Calculated properties

tungsten osmium carbide W4OsC3 (R-3m) by r2SCAN -> V/N 11.6 Å³/atom
ZnMn4S5 (Imm2) by r2SCAN -> V/N 21.0 Å³/atom
cesium lithium iron fluoride CsLi2FeF6 (R-3m) by r²SCAN+U -> V/N 14.4 Å³/atom
Hf3GeB4 (P-6m2) by PBE -> V/N 12.2 Å³/atom
ruthenium oxide Ru2O5 (C2/c) by r²SCAN+rVV10 -> V/N 10.4 Å³/atom
cadmium iron fluoride CdFeF5 (Immm) by r²SCAN+U -> V/N 14.5 Å³/atom
Ba2InSbSe5 (Cmc21) by PBE -> V/N 31.0 Å³/atom [expt.: volume = 29.56 Å³/atom (153 K, diffraction)]
SnSe (Cmc21) by vdW-DF-cx -> V/N 26.1 Å³/atom [expt.: SnSe (Fm-3m): volume = 27.27 Å³/atom (diffraction)]
thallium gold sulfide TlAuS2 (P2/c) by r²SCAN+rVV10 -> V/N 25.3 Å³/atom
Ti2ReRh (Pm-3m) by r2SCAN -> V/N 14.8 Å³/atom
NbBe2 (Fd-3m) by PBE -> V/N 11.6 Å³/atom
Na2CoGeO4 (P2/c) by r²SCAN+U -> V/N 10.3 Å³/atom [expt.: Na2CoGeO4 (Pc): volume = 13.38 Å³/atom (diffraction)]
lithium nickel hydride LiNiH3 (Pm-3m) by r2SCAN -> V/N 6.7 Å³/atom
Nd2O3 (P-3m1), no spin by PBE -> V/N 15.8 Å³/atom [expt.: Nd2O3 (P321): volume = 15.35 Å³/atom (diffraction)]
LaAuTe (Pnma) by PBE -> V/N 29.4 Å³/atom
barium palladium phosphide BaPdP2 (Cmcm) by r2SCAN -> V/N 28.5 Å³/atom
PdBrF (P3m1) by r2SCAN -> V/N 20.9 Å³/atom
La4Cu2O4Se3 (Amm2) by r²SCAN+rVV10 -> V/N 19.3 Å³/atom
lithium zinc silicide Li2ZnSi4 (I-4) by r2SCAN -> V/N 16.4 Å³/atom
barium uranium oxide Ba3UO6 (R-3) by r2SCAN -> V/N 18.7 Å³/atom
barium copper fluoride BaCuF4 (R-3) by r2SCAN -> V/N 16.0 Å³/atom [expt.: BaCuF4 (Cmc21): volume = 14.46 Å³/atom (diffraction)]
sodium calcium cobalt fluoride NaCaCo2F7 (Imma) by r²SCAN+U -> V/N 12.6 Å³/atom
cesium rubidium lithium sulfide Cs2RbLiS2 (P21/m) by r2SCAN -> V/N 33.8 Å³/atom
strontium calcium zirconium oxide SrCa2Zr2O7 (Cmc21) by r2SCAN -> V/N 13.9 Å³/atom
protactinium osmium arsenide Pa2OsAs (R-3m) by PBEsol -> V/N 22.8 Å³/atom
strontium cobalt hydride Sr2CoH5 (P4/nmm) by PBE -> V/N 13.0 Å³/atom
zircon-type ScAsO4 (I41/amd) by r²SCAN+rVV10 -> V/N 11.4 Å³/atom
chalcopyrite AgAlSe2 (I-42d) by HSEsol -> V/N 24.0 Å³/atom [expt.: volume = 23.83 Å³/atom (diffraction)]
chromium tungsten iodide CrWI6 (R3) by r²SCAN+rVV10 -> V/N 34.8 Å³/atom
rhodium palladium hydride RhPdH3 (R3m) by PBEsol -> V/N 7.7 Å³/atom
monoclinic Ba2BiTaO6 by r²SCANh -> V/N 15.7 Å³/atom
lithium oxide Li2O2 (P42/mnm) by r2SCAN -> V/N 9.6 Å³/atom [expt.: Li2O2 (P63/mmc): volume = 8.47 Å³/atom (diffraction)]